With DFT (r2SCAN), we obtain for HfTaGe in P4/nmm a computed band gap of 0.0 eV.
With r2SCAN+SOC, we obtain for Ta₅Mo₄(110) surface in I4/mmm (film thickness 13.6 Å) a computed band gap of 0.0 eV.
Calculations on Ba₂Ti₃Se₈ in C2/m with sX-LDA yield a computed band gap of 1.0 eV.
With hybrid DFT (HSE06), we obtain for wolframite-type MgMoO4 in P2/c a computed band gap of 4.1 eV. In the lab, MgMoO4 (C2/m) shows a band gap of 4.97 eV (single crystal, optical absorption edge).
Calculations on Fr₂NbSeBr₅(100) surface in I4mm (film thickness 7.6 Å) with HSE12 yield a computed band gap of 3.0 eV.
With optB88-vdW, we obtain for the (001) surface of SrRhAs in P213 (9.7 Å film) a computed band gap of 0.0 eV.
Calculations on In₂AlP₃(010) surface in Cm (film thickness 12.2 Å) with hybrid DFT (HSE06) yield a computed band gap of 1.9 eV.
Calculations on KBiSSe(11-20) surface in R3m (film thickness 6.2 Å) with hybrid DFT (HSE06) yield a computed band gap of 1.8 eV.
With HSE06+D3, we obtain for ZrTiS4 in P-1 a computed band gap of 1.1 eV.
With hybrid DFT (HSE06), we obtain for Mg₂Zn₃S₄O in C2 a computed band gap of 3.3 eV.
With HISS, we obtain for Fr₂AsOF₅(100) surface in I4mm (film thickness 12.7 Å) a computed band gap of 6.0 eV.
Calculations on MgCoO₃ in R-3 with hybrid DFT (HSE06) yield a computed band gap of 2.4 eV.
Calculations on Sr₄Pd₂Au in R-3m with DFT (r2SCAN) yield a computed band gap of 0.0 eV.
Calculations on KNO₂(001) surface in P2₁/c (film thickness 6.7 Å) with hybrid DFT (HSE06) yield a computed band gap of 4.7 eV.
Calculations on Zr₄GaSnC₂(11-20) surface in P-6m2 (film thickness 8.3 Å) with DFT (LDA) yield a computed band gap of 0.0 eV.
With DFT-PBEsol, we obtain for BaNi₂Ge(10-10) surface in P6₃/mmc (film thickness 7.1 Å) a computed band gap of 0.0 eV.